- Mg2Ti3O8 (C2/m): r2SCAN Hill-averaged shear modulus GH 45.95 GPa, Young's modulus E in the Hill approximation 125.6 GPa, Poisson's ratio (Voigt–Reuss–Hill average) 0.366, polycrystalline longitudinal sound velocity 7.600 km/s, shear sound speed (polycrystalline) 3.490 km/s
- V4Pd5Pt3 (C2): PET-OMat-S (machine-learned potential) Hill-averaged shear modulus GH 84.50 GPa, Young's modulus E in the Hill approximation 222.1 GPa, Poisson's ratio (Voigt–Reuss–Hill average) 0.314, polycrystalline longitudinal sound velocity 4.982 km/s, shear sound speed (polycrystalline) 2.593 km/s, θD from the mean sound velocity 353.9 K
- V6GaRh (Pm-3): MACE-MPA-0 (machine-learned potential) Hill-averaged shear modulus GH 65.81 GPa, Young's modulus E in the Hill approximation 173.7 GPa, elastic stiffness c11 258.4 GPa, elastic stiffness c12 111.2 GPa, elastic stiffness c44 61.08 GPa, Poisson's ratio (Voigt–Reuss–Hill average) 0.319
- LiTiRhPb (F-43m): PBEsol Hill-averaged shear modulus GH 47.57 GPa, Young's modulus E in the Hill approximation 127.1 GPa, elastic stiffness c11 169.6 GPa, elastic stiffness c12 108.5 GPa, elastic stiffness c44 64.03 GPa
- BaScIrO6 (P312): MACE-MPA-0 (machine-learned potential) Hill-averaged shear modulus GH 24.77 GPa, Young's modulus E in the Hill approximation 66.69 GPa, elastic stiffness c11 134.4 GPa, elastic stiffness c12 81.71 GPa, elastic stiffness c13 47.34 GPa, elastic stiffness c33 76.76 GPa
- CO2 (P42/mnm): LDA Hill-averaged shear modulus GH 11.73 GPa, Young's modulus E in the Hill approximation 30.53 GPa, elastic stiffness c11 30.12 GPa, elastic stiffness c12 19.10 GPa, elastic stiffness c13 25.15 GPa; vs measured: CO2 (solid, Pa-3): Young's modulus = 13.12 GPa (80 K)
- Pt5IrGe3 (Amm2): PET-OMat-S (machine-learned potential) Hill-averaged shear modulus GH 20.45 GPa, Young's modulus E in the Hill approximation 59.02 GPa, Poisson's ratio (Voigt–Reuss–Hill average) 0.443, polycrystalline longitudinal sound velocity 3.512 km/s, shear sound speed (polycrystalline) 1.125 km/s, θD from the mean sound velocity 151.9 K
- HfVAg (P4/nmm): PET-OMAD-S (machine-learned potential) Hill-averaged shear modulus GH 33.68 GPa, Young's modulus E in the Hill approximation 93.19 GPa, elastic stiffness c11 180.4 GPa, elastic stiffness c12 102.8 GPa, elastic stiffness c13 119.1 GPa, elastic stiffness c33 155.4 GPa
- YCuAl4Ge2 (R-3m): MACE-MPA-0 (machine-learned potential) Hill-averaged shear modulus GH 38.68 GPa, Young's modulus E in the Hill approximation 100.0 GPa, elastic stiffness c11 137.5 GPa, elastic stiffness c12 48.99 GPa, elastic stiffness c13 57.24 GPa, elastic stiffness c33 122.8 GPa
- MgPtPd2 (P4/mmm): PET-OMat-S (machine-learned potential) Hill-averaged shear modulus GH 42.24 GPa, Young's modulus E in the Hill approximation 115.3 GPa, elastic stiffness c11 166.4 GPa, elastic stiffness c12 123.3 GPa, elastic stiffness c13 133.4 GPa, elastic stiffness c33 174.8 GPa
- ZnHg2Te3 (Cmc21): PET-MAD-S 1.6+D3(BJ) (machine-learned potential) Hill-averaged shear modulus GH 16.07 GPa, Young's modulus E in the Hill approximation 42.99 GPa, Poisson's ratio (Voigt–Reuss–Hill average) 0.338, polycrystalline longitudinal sound velocity 3.005 km/s, shear sound speed (polycrystalline) 1.486 km/s, θD from the mean sound velocity 155.9 K
- LiAg3Cd2Ge2S4Se4 (C2): PET-MAD-S 1.6 (machine-learned potential) Hill-averaged shear modulus GH 15.12 GPa, Young's modulus E in the Hill approximation 41.01 GPa, Poisson's ratio (Voigt–Reuss–Hill average) 0.356, polycrystalline longitudinal sound velocity 3.710 km/s, shear sound speed (polycrystalline) 1.755 km/s, θD from the mean sound velocity 203.3 K
- Sr3ZrFe2O9 (P4/mmm): SevenNet-l3i5 (machine-learned potential) Hill-averaged shear modulus GH 69.97 GPa, Young's modulus E in the Hill approximation 179.4 GPa, elastic stiffness c11 244.2 GPa, elastic stiffness c12 91.93 GPa, elastic stiffness c13 80.70 GPa, elastic stiffness c33 239.8 GPa
- mercury(II) selenide (R3m): PBEsol Hill-averaged shear modulus GH 14.08 GPa, Young's modulus E in the Hill approximation 38.68 GPa, elastic stiffness c11 71.91 GPa, elastic stiffness c12 44.82 GPa, elastic stiffness c13 36.34 GPa, elastic stiffness c33 81.53 GPa; vs measured: HgSe (F-43m): shear modulus = 14.8 GPa (isotropic average of measured elastic constants)
- InGaSe2 (P3m1): rev-vdW-DF2 Hill-averaged shear modulus GH 15.56 GPa, Young's modulus E in the Hill approximation 39.15 GPa, elastic stiffness c11 71.58 GPa, elastic stiffness c12 22.22 GPa, elastic stiffness c13 11.18 GPa
- Co2Ni3 (I4/mmm): PET-OMat-S (machine-learned potential) Hill-averaged shear modulus GH 97.03 GPa, Young's modulus E in the Hill approximation 249.4 GPa, elastic stiffness c11 366.0 GPa, elastic stiffness c12 73.10 GPa, elastic stiffness c13 147.8 GPa, elastic stiffness c33 274.5 GPa; vs measured: Co0.4Ni0.6 (alloy, Fm-3m): Young's modulus = 199.07 GPa (film, electrodeposited)
- Cs2CdPH (P21/m): PET-OMat-S (machine-learned potential) Hill-averaged shear modulus GH 7.36 GPa, Young's modulus E in the Hill approximation 18.83 GPa, Poisson's ratio (Voigt–Reuss–Hill average) 0.280, polycrystalline longitudinal sound velocity 2.464 km/s, shear sound speed (polycrystalline) 1.362 km/s, θD from the mean sound velocity 139.0 K
- SnRhF6 (R-3): SevenNet-l3i5 (machine-learned potential) Hill-averaged shear modulus GH 22.57 GPa, Young's modulus E in the Hill approximation 56.67 GPa, elastic stiffness c11 62.00 GPa, elastic stiffness c12 11.28 GPa, elastic stiffness c13 36.19 GPa, elastic stiffness c33 73.93 GPa
- La2SmAg (I4/mmm): MACE-MPA-0 (machine-learned potential) (remark: not the ground state) Hill-averaged shear modulus GH 19.87 GPa, Young's modulus E in the Hill approximation 50.62 GPa, elastic stiffness c11 63.92 GPa, elastic stiffness c12 24.87 GPa, elastic stiffness c13 27.71 GPa, elastic stiffness c33 48.84 GPa
- Ti4CoHg3 (P4/mmm): PET-OMat-S (machine-learned potential) (remark: doubtful: it relaxed to a cell whose proportions differ from the given one's by over 8%) Hill-averaged shear modulus GH 20.37 GPa, Young's modulus E in the Hill approximation 57.54 GPa, elastic stiffness c11 152.2 GPa, elastic stiffness c12 84.85 GPa, elastic stiffness c13 92.94 GPa, elastic stiffness c33 140.7 GPa
- PdSe2Br6 (P-1): SevenNet-0+D3(BJ) (machine-learned potential) (remark: doubtful: it relaxed to a cell whose proportions differ from the given one's by over 8%) Hill-averaged shear modulus GH 3.84 GPa, Young's modulus E in the Hill approximation 9.92 GPa, Poisson's ratio (Voigt–Reuss–Hill average) 0.290
- CsKOsO4 (I-4): r2SCAN Hill-averaged shear modulus GH 3.07 GPa, Young's modulus E in the Hill approximation 8.67 GPa, elastic stiffness c11 27.98 GPa, elastic stiffness c12 12.81 GPa, elastic stiffness c13 12.21 GPa
- Ta2Co9Ni (P4/mmm): SevenNet-0 (machine-learned potential) Hill-averaged shear modulus GH 66.61 GPa, Young's modulus E in the Hill approximation 180.5 GPa, elastic stiffness c11 270.8 GPa, elastic stiffness c12 191.8 GPa, elastic stiffness c13 174.5 GPa, elastic stiffness c33 246.4 GPa
- mercury(II) sulfide (R3m): Stillinger-Weber (force field) Hill-averaged shear modulus GH 24.23 GPa, Young's modulus E in the Hill approximation 65.03 GPa, elastic stiffness c11 102.9 GPa, elastic stiffness c12 53.88 GPa, elastic stiffness c13 49.01 GPa, elastic stiffness c33 107.7 GPa
- CuNi2VS4 (P-42m): PET-OMat-S (machine-learned potential) Hill-averaged shear modulus GH 21.52 GPa, Young's modulus E in the Hill approximation 55.02 GPa, elastic stiffness c11 91.12 GPa, elastic stiffness c12 18.51 GPa, elastic stiffness c13 16.71 GPa, elastic stiffness c33 86.14 GPa
- Nb3Ru2Mo3 (Immm): MACE-MPA-0 (machine-learned potential) Hill-averaged shear modulus GH 85.69 GPa, Young's modulus E in the Hill approximation 233.0 GPa, Poisson's ratio (Voigt–Reuss–Hill average) 0.359, polycrystalline longitudinal sound velocity 6.282 km/s, shear sound speed (polycrystalline) 2.944 km/s, θD from the mean sound velocity 390.4 K
- Co2Pd2Ni3 (C2/m): PET-OMat-S (machine-learned potential) Hill-averaged shear modulus GH 73.69 GPa, Young's modulus E in the Hill approximation 193.1 GPa, Poisson's ratio (Voigt–Reuss–Hill average) 0.310, polycrystalline longitudinal sound velocity 5.217 km/s, shear sound speed (polycrystalline) 2.736 km/s, θD from the mean sound velocity 395.6 K
- MnGeCl4 (C2/m): r2SCAN+rVV10 Hill-averaged shear modulus GH 11.86 GPa, Young's modulus E in the Hill approximation 30.31 GPa, maximum local spin moment 4.564 μB, Poisson's ratio (Voigt–Reuss–Hill average) 0.278
- niobium monoarsenide (I41md): r2SCAN Hill-averaged shear modulus GH 94.81 GPa, Young's modulus E in the Hill approximation 240.2 GPa, elastic stiffness c11 288.8 GPa, elastic stiffness c12 142.6 GPa, elastic stiffness c13 114.9 GPa, elastic stiffness c33 235.6 GPa
- orthorhombic perovskite magnesium metagermanate: r2SCAN Hill-averaged shear modulus GH 128.2 GPa, Young's modulus E in the Hill approximation 321.3 GPa, Poisson's ratio (Voigt–Reuss–Hill average) 0.253, polycrystalline longitudinal sound velocity 8.593 km/s, shear sound speed (polycrystalline) 4.943 km/s; vs measured: MgGeO3 (ilmenite structure, R-3): longitudinal speed of sound = 7.97 km/s (polycrystal), transverse speed of sound = 4.21 km/s (polycrystal)
- Na2GaI3 (C2/c): MACE-MPA-0 (machine-learned potential) Hill-averaged shear modulus GH 7.57 GPa, Young's modulus E in the Hill approximation 19.67 GPa, max. Γ phonon freq. (computed cell) 137.8 cm^-1, total energy with respect to the Immm-ordered phase -0.284 meV per atom, Poisson's ratio (Voigt–Reuss–Hill average) 0.299, polycrystalline longitudinal sound velocity 2.627 km/s
- Mg3CdO4 (Cmmm): PET-OMat-S (machine-learned potential) Hill-averaged shear modulus GH 84.42 GPa, Young's modulus E in the Hill approximation 211.8 GPa, max. Γ phonon freq. (computed cell) 553.4 cm^-1, Poisson's ratio (Voigt–Reuss–Hill average) 0.255, polycrystalline longitudinal sound velocity 7.299 km/s, shear sound speed (polycrystalline) 4.188 km/s